Simulation summary

1. CdHgZn2Te4 (Cm), (010) surface, 11.1 Å film: mBEEF calculated band gap Eg 1.48 eV
2. AgCrO3F (C2/m), sheet, 2 layers: HSE06+D3 valence band maximum below the vacuum level 8.82 eV
3. CdSnO2 (P21/m), (100) surface, 11.9 Å film: r2SCAN average nearest-neighbor distance 2.116 Å, separation of the film's two opposite outermost atomic planes 11.65 Å, shortest interatomic distance d_min 1.993 Å
4. Mn4Co6SiGe (Amm2, orthorhombic): PBEsol total magnetic moment per atom 1.50 μB per atom
5. rock-salt SnTe (Fm-3m): rVV10 volume per atom 33.8 Å³/atom; vs experiment: volume 31.45 Å³/atom (diffraction)
6. CaCu9Cd2 (P4/mbm), (100) surface, 4.1 Å film: HSE06 electron work function 4.22 eV
7. Y6In2C(111) slab (Fm-3m, cubic), 5.6 Å film: HSE06 (remark: doubtful: it includes the strain energy of another functional's geometry) E_surf 1.05 J/m2
8. InAl2N3 (Cc, monoclinic): r2SCAN+D3(BJ) volume per atom 11.8 Å³/atom
9. Zn2MgCdS3Se (Pm): r2SCAN VRH shear modulus G 24.65 GPa, E_Hill 65.75 GPa, Γ-point frequency of the computational cell's topmost phonon branch 361.7 cm⁻¹, formation energy referenced to the Pmm2 phases of Zn2Cd2S3Se and Zn2Mg2S3Se -0.101 meV/atom, VRH Poisson's ratio 0.333, polycrystalline longitudinal elastic wave velocity vl 4.904 km/s
10. UO2F2 (R-3m), sheet, 4 layers: rVV10 EA 6.78 eV
11. BaIr2PdGa4 (R-3m, rhombohedral), neutral missing gallium atom (10-fold site), 32-atom cell, from the pure elements: r2SCAN E_f 1.49 eV
12. Y2CoZn (P4/mmm), (110) surface, 4.8 Å film: BLYP max. atomic spin moment ms 0.000 Bohr magnetons
13. In3AlAs4 (P3m1), (11-20) surface, 4.2 Å film: HISS calculated band gap Eg 2.75 eV
14. Al2AsSb (I-42d, tetragonal), gallium on the aluminum site, 5% Ga: PBEsol calculated maximum bandgap in the neighbourhood of the Fermi energy 1.164 eV, calculated gap between the highest occupied and lowest unoccupied levels 1.164 eV
15. ScBi3O6 (P2_1/c, monoclinic), lead on the bismuth site (6-fold site), 1 in 12: optB86b-vdW calculated maximum bandgap in the neighbourhood of the Fermi energy 1.668 eV, calculated gap between the highest occupied and lowest unoccupied levels 0.000 eV
16. Hf3VN4 (R-3m, rhombohedral), tungsten on the hafnium site (site 1 of 3), 5.56% W: HISS (remark: doubtful: the cell isn't fully relaxed) DOS within ~0.4 eV of EF 0.185 states/eV per atom